Formula & Symmetry & System & observed & Functional & Remark & Result \\
\hline
MgMnNi4Au2N2 & I4/mmm & -1% biaxial strain in the (100) plane & - & DFT-r2SCAN & not the ground state & length of lattice vector c 7.954 Å; density 10.51 g/cc; mean NN distance 2.078 Å; minimum distance from N to its nearest neighbors 1.898 Å; longest N bond length in the first coordination shell 2.079 Å; (100) out-of-plane strain 0.935 % \\
Ca3S2Se & #164 & biaxial ε_∥ = -1.2%, (10-10) plane & - & DFT-r2SCAN & - & length of lattice vector c 9.903 Å; density 3.064 g/cc; mean NN distance 2.858 Å; minimum distance from Se to its nearest neighbors 2.917 Å; longest Se bond length in the first coordination shell 2.932 Å; (10-10) out-of-plane strain 0.748 % \\
D022 vanadium trialuminide & - & +0.8% strain applied along the [100] axis & unstrained VAl3 (I4/mmm): a = 3.78, c = 8.321 Å (diffraction) & DFT-r2SCAN & - & length of lattice vector c 8.234 Å; density 3.776 g/cc; mean NN distance 2.654 Å; minimum distance from Al to its nearest neighbors 2.654 Å; longest Al bond length in the first coordination shell 2.796 Å; average lateral strain -0.193 % \\
K2ZnGeCl6 & #146 & - & - & DFT-HSE06 & doubtful: two programs disagree under PBEsol & length of lattice vector c 22.33 Å \\